GaAl2PAs2 (#156), +1% uniaxial deformation along [0001] by DFT (PBEsol) → calculated smallest direct gap 1.287 eV
BaCaAg2Si2 (#25) by PET-MAD-S 1.6 (machine-learned potential) → energy of formation -0.33 eV/atom
CrWN2 (P-3m1), +2% uniaxial strain along [0001] by DFT (PBEsol) (remark: doubtful) → density of states within about 0.2 eV of the Fermi level 0.660 states/eV per atom, mean Fermi velocity 4.642 10⁵ m/s, energy relative to the unstrained cell 7.998 meV/atom, uniaxial stress, positive in tension 14.08 GPa
ordered In0.75Al0.25P (#6) by DFT (r2SCAN) → hole mass (harmonic mean over directions) 0.278 m_e
Bi3SbSe3Te3 (Cm) by DFT (r2SCAN) → volume 32.8 Å³/atom
Pd3PtGe2Sn2 (#6) by DFT (PBEsol) → mean distance from the Sn site to its 8 nearest neighbours 2.833 Å
rutile VO2 by DFT (PBEsol) (remark: without LO-TO splitting) → top optical phonon 698 cm-1; vs measured: VO2 (low-temperature phase, P21/c): highest zone-centre phonon 710 cm⁻¹ (infrared-active, E perpendicular to a_m, infrared spectroscopy)
TiRuIr2O8 (Cmm2), +1.6% uniaxial strain along [010] by SevenNet-0 (machine-learned potential) → energy relative to the unstrained cell 2.510 meV/atom, uniaxial stress, positive in tension 4.585 GPa
PbGeSi4N8 (#6) by DFT (r2SCAN) → volume 11.8 Å³/atom
Sb2Se2Te, sheet, under an in-plane biaxial strain of +1.5% by revPBE+SOC → calculated band gap 0.46 eV
SbPbS2 (#194) by PET-OMAD-S (machine-learned potential) → energy of formation -0.11 eV/atom
PbTi2SnO6 (#123) by DFT (PBEsol) (remark: doubtful) → mean electron mass 0.65 m_e
ordered Sn0.5Si0.5C (#160) by RPBE+D3 → calculated smallest direct gap 2.119 eV
SnS2 (#122), shear strain of +1.2% between the [001] and [110] directions by DFT-LDA → mean electron mass 0.21 m_e
W3Ni2Al4 (#21) by EAM (force field) → volume 16.0 Å³/atom
W2Mo2Ge3Si5 (#6) by MS2 → calculated band gap 0.00 eV
ordered Sn0.5Si0.5O2 (#9), -1.2% uniaxial deformation along [010] by DFT (PBEsol) → energy relative to the unstrained cell 0.514 meV/atom, uniaxial stress, positive in tension -0.408 GPa
In2Ga3AlAs6 (#1), under biaxial strain of +1.2% in the (001) plane by DFT (PBEsol) (remark: doubtful: it relaxed to a cell whose proportions differ from the given one's by over 8%) → energy relative to the unstrained cell 2.971 meV/atom, mean in-plane stress, positive in tension 1.667 GPa
TiO2(B), +2% uniaxial deformation along [010] by Buckingham (force field) → energy relative to the unstrained cell 4.236 meV/atom, uniaxial stress, positive in tension 5.585 GPa
hexagonal LaCl3, biaxially strained by -2.4% in the (0001) plane, cell otherwise fixed by DFT (PBEsol) → lowest optical phonon at the zone centre (negative if imaginary) 87.51 cm⁻¹, mean electronic relative permittivity 4.068, long-wavelength refractive index (mean over directions) 2.017, birefringence (extraordinary less ordinary index) 0.084; vs measured: unstrained LaCl3 (P63/m): refractive index 1.9 (at 335 nm, at emission peak wavelength); unstrained LaCl3 (hexagonal, P63/m): electronic permittivity 3.71 (single crystal, in the basal plane, IR reststrahlen reflection fit)
ordered GeS0.5Se0.5, sheet, under an in-plane biaxial strain of +0.5% by DFT (PBEsol) → energy relative to the unstrained cell 0.216 meV/atom, mean in-plane stress, positive in tension 0.343 N/m
Cr5B2Si (I4/mcm) by DFT (PBE) → energy of formation -0.39 eV/atom
ordered In0.25Ga0.75Se (#156) by rev-vdW-DF2 → calculated band gap 0.41 eV
Sn2CSi5 (#35), -2.25% uniaxial deformation along [010] by DFT (r2SCAN) → longest distance from Sn to its first shell of neighbours 2.543 Å, mean transverse strain 0.515 %
fluorite-type SiO2 (Fm-3m) by SevenNet-l3i5+D3(BJ) (machine-learned potential) → volume 7.9 Å³/atom; vs measured: SiO2 (P3221): volume 12.57 Å³/atom (diffraction)
Ge3Si3N8 (Pm) by HSE06@PBE → calculated band gap 4.82 eV
ZrSi2O6 (C222), at 3 GPa by DFT (PBEsol) → volume 16.7 Å³/atom
SnGeSiS6 (Cc), -1% biaxial strain in the (001) plane by LAK → mean electron mass 0.66 m_e
ordered Ga0.75Al0.25N (#215), +0.5% uniaxial deformation along [111] by HSE06@PBE → calculated band gap 3.61 eV; vs measured: Ga0.75Al0.25N (alloy, amorphous): optical gap 4.1 eV (film, from transmission cutoff near 300 nm, UV-visible transmission)
Pt2Sn3 (#194) by DFT (PBE) → volume 22.3 Å³/atom; vs measured: volume 21.08 Å³/atom (diffraction)
NiO, sheet by WC → density of states within about 0.4 eV of the Fermi level 0.864 states/eV per atom, spin polarisation near the Fermi level -36.68 %, largest spin moment on one atom 0.810 μB
Y2AlN3 (#139) by PET-OMat-S (machine-learned potential) → shear modulus (Hill average) 111.7 GPa, Young's modulus (Hill average) 265.5 GPa, elastic constant C11 301.9 GPa, elastic constant C12 43.99 GPa, elastic constant C13 83.57 GPa, elastic constant C33 253.4 GPa